Calculated properties

Q: What does rev-vdW-DF2 give for trigonal ordered MoSe0.5Te1.5 (P3m1)?
A: The bulk modulus B0 is 41 GPa.

Q: What does r2SCAN meta-GGA give for germanium?
A: The bulk modulus B0 is 73 GPa.
Experiment gives it a bulk modulus of 74 GPa (ultrasonic transit times to 6 GPa).

Q: What does r2SCAN meta-GGA give for RuAl2 (I4/mmm)?
A: The bulk modulus B0 is 185 GPa.

Task: estimate the PBE+D3(BJ) result for trigonal ordered TiS0.5Se1.5 (P3m1).
Answer: bulk modulus B0 45 GPa

Task: estimate the SevenNet-l3i5 (machine-learned potential) result for HfZrWN3 (P3m1).
Answer: bulk modulus B0 301 GPa

Q: What does PET-OMAD-S (machine-learned potential) give for orthorhombic HfTaSi4 (Amm2)?
A: The bulk modulus B0 is 149 GPa.

Task: estimate the MACE-MPA-0 (machine-learned potential) result for orthorhombic YCuNi4 (Cmmm).
Answer: bulk modulus B0 136 GPa

Q: What does PET-OMat-S (machine-learned potential) give for tetragonal Na2BaNBr (P4/mmm)?
A: The bulk modulus B0 is 28 GPa.

Q: What does PET-MAD-S 1.6 (machine-learned potential) give for B2 ScAg (Pm-3m)?
A: The bulk modulus B0 is 78 GPa.

Task: estimate the MACE-MPA-0 (machine-learned potential) result for orthorhombic ordered Ge0.5Si0.5O2 (Cmmm).
Answer: bulk modulus B0 246 GPa

Q: What does PET-MAD-S 1.6 (machine-learned potential) give for Li6CdCl8 (Fm-3m)?
A: The bulk modulus B0 is 31 GPa.

Task: estimate the DFT (PBE) result for cubic MnPtAs (F-43m).
Answer: bulk modulus B0 121 GPa

Q: What does MACE-MPA-0 (machine-learned potential) give for tetragonal Ca4PBiO (I4mm)?
A: The bulk modulus B0 is 46 GPa.

Task: estimate the DFT (PBEsol) result for SnGe2 (P6/mmm).
Answer: bulk modulus B0 67 GPa

Task: estimate the rigid-ion Morse (force field) result for cubic SrMgTi2O6 (Fm-3m).
Answer: bulk modulus B0 171 GPa

Q: What does MACE-MPA-0 (machine-learned potential) give for cubic Li2LaSn (Fm-3m)?
A: The bulk modulus B0 is 52 GPa.

Q: What does MACE-MPA-0 (machine-learned potential) give for Ca2MgH4As2O10 (P-1)?
A: The bulk modulus B0 is 76 GPa.

Task: estimate the EAM (force field) result for hexagonal TiCu (P-6m2) (remark: doubtful: it relaxed to a cell whose proportions differ from the given one's by over 8%).
Answer: bulk modulus B0 97 GPa

Q: What does MACE-MPA-0+D3(BJ) (machine-learned potential) give for Li2TaNbO6 (R-3)?
A: The bulk modulus B0 is 147 GPa.

Q: What does DFT (PBEsol) give for rhombohedral LiAsSe2 (R-3m)?
A: The bulk modulus B0 is 48 GPa.

Q: What does PET-OMat-S+D3(BJ) (machine-learned potential) give for trigonal aluminium sulfide (P-3m1)?
A: The bulk modulus B0 is 50 GPa.

Task: estimate the PET-MAD-S 1.6+D3(BJ) (machine-learned potential) result for InGa3Se4 (P3m1).
Answer: bulk modulus B0 32 GPa

Task: estimate the MACE-MPA-0+D3(BJ) (machine-learned potential) result for trigonal Mg2ZnSTe2 (P3m1).
Answer: bulk modulus B0 42 GPa

Q: What does PET-OMAD-S (machine-learned potential) give for Mg5S4Se (R3m)?
A: The bulk modulus B0 is 54 GPa.